Crystal; Symmetry; Case; observed; Method; Remark; Result
TiNiGe; Pnma; -; -; MACE-MPA-0 (machine-learned potential); -; volume 14.1 Å³/atom
ordered ReSi0.5Ge0.5 (1 0 0) surface; P2_1; 9.6 Å slab; -; PBEsol+SOC; -; work function 4.52 eV
ReWS2Se2; P-6m2; -; -; optB88-vdW; -; density of states within about 0.4 eV of the Fermi level 0.374 states/eV per atom
ordered Ge0.25Si0.75; C2; -; -; DFT (PBEsol); -; density of states within about 0.2 eV of the Fermi level 0.107 states/eV per atom
ordered WS1.5Se0.5; Cm; ultrathin sheet, 1L; -; HSE06@PBE; doubtful; ionization energy 5.92 eV
TiSiC2; P3m1; niobium-for-titanium substitution (Nb(Ti)) (site 2 of 3), substitution level 1/9; -; DFT (PBEsol); -; largest spin moment on one atom 0.112 μB
AlB2; -; film, in (11-20) orientation,, with a thickness of about 8 Å; -; DFT-LDA; -; work function 5.06 eV
Pb3S2Se; C2/m; -; -; PET-MAD-S 1.6 (machine-learned potential); -; volume 27.7 Å³/atom
Bi2Te2Se; R-3m; ultrathin sheet, thickness of 3 layers; -; PBE+D3; -; electron affinity 4.62 eV
herzenbergite (SnS); -; ultrathin sheet, 1L; SnS (Pnma): ionisation energy = 4.71 eV (single crystal, 300 K, XPS); HSE06@PBE; -; ionization energy 4.98 eV
FeAsS; P21/c; (001) surface, 5.3 Å film; -; DFT (PBEsol); doubtful; surface energy 1.22 J/m2
AlSc2N3 (0 0 1) surface; Immm; 18.5 Å slab; -; revPBE; -; computed band gap 0.71 eV
ordered AlTa0.5Nb0.5O4; Pnc2; tungsten-for-tantalum substitution (W(Ta)), substitution level 1/4; -; DFT-LDA; -; "computed widest gap near the Fermi level 2.509 eV; computed gap between filled and empty levels 0.000 eV"
Ti2NbCN2; Imm2; -; -; MACE-MPA-0 (machine-learned potential); -; lowest optical phonon at the zone centre (negative if imaginary) 149.4 cm⁻¹
willemite-II Si3N4; I-43d; neutral N vacancy, 28-atom cell; -; DFT (PBEsol); -; "net spin moment of the cell 1 μB; largest spin moment on one atom 0.046 μB"
AlGaO3 (11-20) surface; R3c; 7.3 Å slab; -; PBE+D4; -; electron affinity 4.57 eV
Mg2ZnSi3N6; P31m; -; -; DFT (PBE); -; volume 11.0 Å³/atom
Al5P2As3; R3m; -; -; DFT (PBE); -; hole mass (harmonic mean over directions) 0.305 m_e
MoRu; P-6m2; tungsten-for-molybdenum substitution (W(Mo)), substitution level 1/18; -; r2SCAN meta-GGA; -; "lattice constant a 2.753 Å; lattice constant c 4.429 Å; mean distance from the doped site to its 12 nearest neighbours 2.740 Å; change in volume per atom 0.065 %"
Fe2GeO4; Fd-3m; -; ordered moment = 3 μB (for Fe, give or take 0.1, in a non-coplanar order with six propagation vectors, by neutron diffraction, on a single crystal); DFT-LDA; -; "density of states within about 0.4 eV of the Fermi level 0.467 states/eV per atom; spin polarisation near the Fermi level -89.81 %; largest spin moment on one atom 3.514 μB"
MgAlB4; Immm; neutral boron vacancy defect (Vac(B)), 24-atom simulation cell; -; r2SCAN meta-GGA; -; "mean outward shift of the defect site's first shell of neighbours 0.127 Å; largest shift of a host atom 0.169 Å"
α-NaS (10-10) surface; -; 17.5 Å slab; -; DFT (PBEsol); -; ionization energy 3.67 eV
Ag6LiInS4; I222; -; -; LAK; doubtful: it includes the strain energy of another functional's geometry; energy of formation -0.36 eV/atom
trirutile ZnSb2O6 (0 0 1) surface; -; 14.0 Å slab; bulk ZnSb2O6 (P42/mnm): band gap = 3.35 eV (powder, UV-vis diffuse reflectance); PBE+D3(BJ); -; computed smallest direct gap 0.674 eV
BaAl4 (1 0 0) surface; I4/mmm; 13.6 Å slab; -; DFT (PBE); -; work function 3.43 eV
half-Heusler YPtBi; -; -; -; DFT-LDA; -; computed gap between filled and empty levels 0.000 eV
scheelite-type LuVO4; I41/a; (001) surface, 11.0 Å film; -; DFT (PBEsol); -; surface energy 0.77 J/m2
ordered Si0.5Ge0.5 (1 0 0) surface; Iba2; 13.5-Å-thick slab passivated with hydrogen; -; DFT (PBEsol); -; "distance between the film's outermost nuclei other than H 11.35 Å; shortest distance between two atoms other than H 2.369 Å"
LuInAsCl; -; neutral chlorine vacancy defect (Vac(Cl)) in a sheet, 36-atom simulation cell; -; DFT (PBEsol); doubtful; ionization energy 3.69 eV
W2Mo; Cmme; -; -; DFT (PBE); doubtful: it includes the strain energy of another functional's geometry; energy of formation 0.02 eV/atom
La2C3; I-43d; neutral lanthanum vacancy defect (Vac(La)), 40-atom cell, La-rich growth conditions; -; PBE+D3(BJ); doubtful: it includes the strain energy of another functional's geometry; defect formation energy 2.59 eV
ordered Cd0.75Zn0.25Se; Pmm2; -; -; DFT (PBEsol); -; energy of formation -0.58 eV/atom